First-principles data

Ga2SiTe (I-42d, No. 122) by HSE06 => a 5.916 Å, c-axis lattice parameter 11.85 Å, density 4.727 g/cc, average distance from each atom to its closest neighbor 2.490 Å, mean bond length at the Te site for 4-fold coordination 2.743 Å
AsNaRb2 (P6_3/mmc, No. 194), tellurium replacing arsenic, substituted fraction x = 1/8 by r2SCAN+D3(BJ) (remark: doubtful) => net spin magnetisation per cell 0.250 μ_B, largest atomic spin magnetic moment 0.007 μ_B
Ga3K (F222, No. 22), tin replacing gallium (5-fold site), substituted fraction x = 1/18 by PBEsol => substitutional energy 0.46 eV
BLiMgN2 (I-4m2, No. 119), (100) surface, 3.8 Å slab by PBEsol => calculated direct band gap 2.752 eV
CoPt5, (110) film, roughly 8 Å in thickness, a {100} face of the cubic parent, outermost cobalt substituted with iron by HSE06 => density of states within about 0.2 eV of the Fermi energy 0.462 states/eV per atom, spin polarization around the Fermi energy -10.07 %, largest atomic spin magnetic moment 3.741 μ_B
Al6La2Zn3 (P-62m, No. 189) by PET-OMat-S (machine-learned potential) => compression modulus 70 GPa
Ba2InTe4 (P2_1/m, No. 11) by r²SCAN => closest atom–atom distance 2.742 Å
Mo5V4 (I4/mmm, No. 139), (110) surface, 12.9 Å slab by SCAN+rVV10 (remark: doubtful: it includes the strain energy of another functional's geometry) => E_surf 3.12 J m-2
MoTe4V (P-3m1, No. 164), aluminum replacing vanadium, substituted fraction x = 1/6 by optPBE-vdW (remark: doubtful: the moment doesn't fit the electron count, so bands are partly filled on this k-mesh) => calculated HOMO-LUMO energy gap ΔE_HL 0.000 eV
beta-BO3Yb, neutral ytterbium-site vacancy, calculated in a cell of 40 atoms by DD-PBE0 (remark: 4f levels left out; 4f moments left out) => calculated largest spacing between adjacent energy levels near the Fermi level 5.962 eV, calculated HOMO-LUMO energy gap ΔE_HL 0.000 eV, net spin magnetisation per cell 3 μ_B, largest atomic spin magnetic moment 0.363 μ_B
Pb4Sn2S3Se3 (Pmm2), neutral S vacancy (site 1 of 3), 24-atom cell, from the pure elements by HSE06 (remark: doubtful: it includes the strain energy of another functional's geometry) => defect formation energy 2.12 eV
Au3CuSn4 (P-3m1, No. 164), neutral gold-site vacancy (site 4 of 4), 48-atom supercell, elemental reference states by PET-OMat-S (machine-learned potential) => defect formation energy 0.71 eV
LaMnSi (P4/nmm, No. 129), (100) surface, 10.0 Å slab by rev-vdW-DF2 => workfunction 3.11 eV; vs observed: LaMnSi (P4/nmm): work function = 3.2 eV
Cl5Cs2Ni (I4mm, No. 107) by r2SCAN+rVV10 => heat of formation -1.64 eV per atom
Ta6Zn7 (R-3m), (10-11) surface, 8.5 Å film by PBEsol => E_surf 2.61 J m-2
Cu2MgSe4Si (Pmn2_1, No. 31), tin replacing selenium (site 1 of 3), 12.5% Sn substitution by HISS => calculated largest spacing between adjacent energy levels near the Fermi level 0.257 eV
Al2CoTa (P4/mmm, No. 123), (110) surface, 8.0 Å slab by LDA => magnetization M 0.06 μB/atom
Al8Cu4Zr (Immm, No. 71), neutral aluminum-site vacancy (14-fold site), 26-atom supercell, elemental reference states by PBEsol => defect formation energy 0.74 eV
Ag7Al (I4/mmm, No. 139) by HSE06 => density of states within about 0.2 eV of the Fermi energy 0.234 states/eV per atom
InSbSe3, sheet by HISS => calculated largest spacing between adjacent energy levels near the Fermi level 1.417 eV, calculated HOMO-LUMO energy gap ΔE_HL 1.417 eV
MgSe3TeZn3 (R3m, No. 160) by LDA => calculated largest spacing between adjacent energy levels near the Fermi level 0.520 eV, calculated HOMO-LUMO energy gap ΔE_HL 0.520 eV
Al3Ir2La (Cmcm, No. 63), neutral antisite lanthanum on the iridium sublattice, 24-atom supercell, elemental reference states by PBEsol => defect formation energy 3.82 eV
Mo2Se3Te3W (Cm, No. 8) by rev-vdW-DF2 (remark: doubtful) => average electron effective mass 0.53 m_0
CuSr2 (I4/mcm, No. 140) by PBEsol => calculated energy gap 0.00 eV
Rb2KRhCl6 (P-3m1), (11-20) surface, 10.5 Å film by mTASK => ionization potential 5.75 eV
InGaPAs (Pmm2), (010) surface, 14.2 Å film by HISS => E_vac − E_CBM 4.14 eV
Ag2CaF8Ir (P2/m, No. 10), neutral hydrogen at an interstitial site, calculated in a cell of 36 atoms by r²SCAN => density of states within about 0.4 eV of the Fermi energy 0.290 states/eV per atom, net spin magnetisation per cell 2.189 μ_B, largest atomic spin magnetic moment 0.632 μ_B
CeGa2 (P6/mmm, No. 191) by PBEsol => calculated energy gap 0.00 eV; vs observed: band gap = 0 eV (AlB2 type, a metal, no gap)
Si3Sn (Pmmn, No. 59) by sX-LDA => calculated largest spacing between adjacent energy levels near the Fermi level 0.510 eV, calculated HOMO-LUMO energy gap ΔE_HL 0.510 eV
Pd4Te (P-42_1c, No. 114) by SevenNet-l3i5 (machine-learned potential) => G_Hill 23.15 GPa, Hill-averaged Young's modulus 65.18 GPa, elastic modulus C11 148.7 GPa, elastic modulus C12 102.1 GPa, elastic modulus C13 108.0 GPa, elastic modulus C33 131.4 GPa
Ba2Cu3MgSb4 (C222, No. 21) by PBEsol => density of states within about 0.4 eV of the Fermi energy 0.160 states/eV per atom
Zr2C (R-3m), (11-20) surface, 8.3 Å film by LDA (remark: doubtful: it includes the strain energy of another functional's geometry) => E_surf 2.73 J m-2